Calculated properties

Q: What does WC give for Ti3GaN (space group P4/mbm) (remark: doubtful: it includes the strain energy of another functional's geometry)?
A: The formation energy per atom is -1.21 eV atom⁻¹.

Task: estimate the optB88-vdW result for RaPbSe2 (space group R-3m).
Answer: harmonic average of the effective mass of holes over crystal directions 0.567 mₑ

Q: What does GGA-PBEsol give for BeInAlTe4 (space group I-4)?
A: The K0 is 35 GPa.

Q: What does r²SCAN give for ScRuGa (space group Cmcm)?
A: The DOS near EF (about ±0.2 eV) is 0.307 states/eV per atom, the ħω_p (directional average) is 2.134 eV and the orientationally averaged ρλ figure of merit is 44.21 10⁻¹⁶ Ω m².

Q: What does r2SCAN+rVV10 give for gallium orthoniobate (space group I41md)?
A: The computed lowest direct bandgap is 2.365 eV.

Task: estimate the BEEF-vdW result for 1T-niobium(IV) telluride (space group P-3m1).
Answer: volume per atom 28.3 Å³ per atom
As measured, NbTe2 (C2/m) has a volume of 26.20 Å³/atom (diffraction).

Task: estimate the r²SCAN result for ordered Cs0.5Rb0.5HCl2 (space group I422) (remark: without LO-TO splitting).
Answer: highest optical phonon frequency at Γ 870 1/cm

Q: What does GGA-PBEsol give for In7P5As2 (space group R3m)?
A: The lowest q = 0 optical phonon frequency ν_opt (minus sign if imaginary) is 27.54 1/cm, the directionally averaged lattice thermal conductivity κL at 300 K is 23.00 W/m-K, the phonon thermal conductivity κph in the plane normal to c at 300 K is 24.63 W/m-K, the lattice contribution to the c-axis thermal conductivity at 300 K is 19.73 W/m-K and the directionally averaged lattice thermal conductivity at 300 K without isotope scattering is 23.08 W/m-K.